When CrRh2Te4 (space group #12) is calculated with r²SCAN, the magnetization M is 0.00 μ_B/atom.
When TiSi2 (space group I4/mmm) is calculated with r²SCAN, the volume per atom is 14.1 Å3/atom. When TiSi2 (Fddd) is measured, the volume is 14.14 Å³/atom (diffraction).
When LiMg2Hf9N12 (space group P-3m1) is calculated with r²SCAN, the shear modulus μ is 191 GPa and the elastic modulus (E) is 460 GPa.
When BaTaN2 (space group #129) is calculated with r²SCAN, the density is 8.34 g/cm³, the cohesive energy of the solid is 6.07 eV atom⁻¹ and the density of states at the Fermi level is 0.448 per eV per atom.
When NaAlSe2 (space group I4/mcm) is calculated with r²SCAN, the magnetization M is 0.00 μ_B/atom.
When LiBa2AlO4 (space group #36) is calculated with r²SCAN, the density is 4.32 g/cm³, the energy above the lowest-energy combination of other phases is 124 meV/atom and the cohesive energy of the solid is 5.36 eV atom⁻¹.
We ran r²SCAN on Na7LiPt8As8S16 (space group #1) and found that its abs(Ec↑ − Ec↓) is 0.00 eV, its interband spacing to the next-higher band at the electron band edge is 0.32 eV, its minimum VB1–VB2 splitting over states near the VBM is 0.00 eV, its hole effective mass in the lightest direction is 0.78 m_e, its maximum eigenvalue of the hole effective-mass tensor is 4.30 m_e and its absolute VBM offset between spin channels is 0.00 eV.
When the O_i defect in Ti8VB18 (space group #191) is calculated with PBEsol, the interstitial oxygen binding energy is -2.28 eV, the relaxation volume Ω_rel of an interstitial oxygen atom is 10.6 Å3 and the change in total magnetization of the cell upon insertion of one O atom is 0.00 Bohr magnetons.
When SiC (space group #55) is calculated with r²SCAN, the volume per atom is 10.4 Å3/atom. Experiment gives SiC (R3m) a volume of 10.33 Å³/atom (diffraction).
When CoW3N6 (space group #8) is calculated with r²SCAN, the E_f is -0.13 eV atom⁻¹.
When Al2SbAs (space group #115) is calculated with r2SCAN+rVV10, the particle elongation (Gibbs–Wulff construction) is 1, the ECS flatness is 1, the Wulff area ratio A_{hkl}/A_total for the dominant form is 64 %, the mean surface energy of the equilibrium morphology is 0.82 J m-2, the E_f of a 5 nm nanoparticle is -0.212 eV atom⁻¹ and the sphericity Ψ of the equilibrium particle shape is 0.92.
When the (10-1) face of tugarinovite (MoO2) (slab: large) is calculated with RPBE, the energy of hydrogen adsorption with the revised Perdew–Burke–Ernzerhof (RPBE) functional is 0.02 eV.